CrB-type YSi (space group Cmcm) by DFT (PBE) => mean atomic volume 21.7 Å³ per atom
Pb₂SSe (space group P4/mmm) by rev-vdW-DF2 => mean atomic volume 28.0 Å³ per atom
Zn2SSe (space group P3m1) by TPSS => mean atomic volume 21.5 Å³ per atom
La2ScLuO6 (space group Pm), +0.5% uniaxial strain along [001] by CHGNet 0.3.0 (machine-learned potential) => mean atomic volume 14.8 Å³ per atom
La₂NiIn₅Ga₅ (space group I4̄m2), (001) biaxial strain, ε = +1.6% by DFT (PBE) => mean atomic volume 24.3 Å³ per atom
Li₆CS (space group P6̄m2) by DFT (PBE) => mean atomic volume 12.7 Å³ per atom
rock salt ScAs by DFT (PBEsol) => mean atomic volume 19.9 Å³ per atom [experiment: volume = 20.39 Å³/atom (diffraction)]
Ta₇TiC₈ (space group Pmmm), (001) biaxial strain, ε = +0.8% by PET-OMat-S (machine-learned potential) => mean atomic volume 11.2 Å³ per atom
Hf₃Zr₂C₅ (space group R3̄m) by DFT (PBE) => mean atomic volume 12.6 Å³ per atom
brucite H₂MgO₂ (space group P3̄m1) by r2SCAN+rVV10 => mean atomic volume 7.8 Å³ per atom [experiment: volume = 8.15 Å³/atom (diffraction)]
YAlO3 (space group R-3c) by DFT-LDA => mean atomic volume 9.8 Å³ per atom [experiment: YAlO3 (P63/mmc): volume = 12.34 Å³/atom (diffraction)]
WMoO6 (space group Amm2) by r2SCAN meta-GGA => mean atomic volume 14.1 Å³ per atom
Cs₃RbClI₃ (space group R3̄m) by DFT (PBEsol) => mean atomic volume 42.3 Å³ per atom
InAl₂As₃ (space group P3m1) by MACE-MPA-0 (machine-learned potential) => mean atomic volume 25.2 Å³ per atom
TlGaSeTe (space group P3m1), (0001) biaxial strain, ε = -1.2% by PBE+D3(BJ) => mean atomic volume 29.7 Å³ per atom
AuAg2Sb2 (space group P-3m1), at 2 GPa by PET-MAD-S 1.6 (machine-learned potential) => mean atomic volume 21.3 Å³ per atom
HfTiSi₂ (space group Cmmm), at 5 GPa by DFT (PBEsol) => mean atomic volume 15.0 Å³ per atom
CsTlAs2F12 (space group P-1), -2.4% biaxial strain in the (001) plane by DFT (PBE) => mean atomic volume 17.4 Å³ per atom
NbSiC2 (space group P63mc), -1.6% uniaxial strain along [11-20] by PET-OMat-S (machine-learned potential) => mean atomic volume 12.4 Å³ per atom
Au₄NiIn₂Sn (space group Pmm2) by PET-OMat-S (machine-learned potential) => mean atomic volume 20.3 Å³ per atom
CoCu (space group P6̄m2), (101̄0) biaxial strain, ε = +0.8% by DFT (PBE) => mean atomic volume 11.6 Å³ per atom
zinkosite (ZnSO₄), under uniaxial strain of -1.6% in the [010] direction by DFT (PBEsol) (remark: doubtful: the cell may not be fully relaxed) => mean atomic volume 11.3 Å³ per atom [experiment: unstrained ZnSO4 (Pnma): volume = 11.55 Å³/atom (diffraction)]
Ni₂Cu₃Al₃ (space group C2/m), (010) biaxial strain, ε = +1.5% by r2SCAN meta-GGA => mean atomic volume 12.4 Å³ per atom
H₂Mg₂SiO₅ (space group Imm2), (001) biaxial strain, ε = +2% by MACE-MPA-0+D3(BJ) (machine-learned potential) => mean atomic volume 11.9 Å³ per atom
HfZr4O10 (space group R-3m), at 5 GPa by DFT (PBEsol) => mean atomic volume 10.6 Å³ per atom
Ta₆CN₂ (space group P3̄1c) by DFT (PBE) => mean atomic volume 13.6 Å³ per atom
orthorhombic TiNiSi by SevenNet-l3i5 (machine-learned potential) => mean atomic volume 13.2 Å³ per atom [experiment: volume = 13.19 Å³/atom (diffraction)]
ZrHf₃Si₂Ge₂ (space group Pmm2) by PET-OMat-S (machine-learned potential) => mean atomic volume 18.5 Å³ per atom
Co3Al (space group Immm) by EAM (force field) => mean atomic volume 12.0 Å³ per atom
BaSc₂TiO₆ (space group R32) by DFT (PBE) => mean atomic volume 13.5 Å³ per atom
Co₃S₄ (space group Fd3̄m) by r2SCAN meta-GGA => mean atomic volume 14.1 Å³ per atom [experiment: volume = 14.91 Å³/atom (diffraction)]
Ti₄InAlC₂ (space group P6̄m2), (0001) biaxial strain, ε = +1.5% by DFT (PBE) => mean atomic volume 14.9 Å³ per atom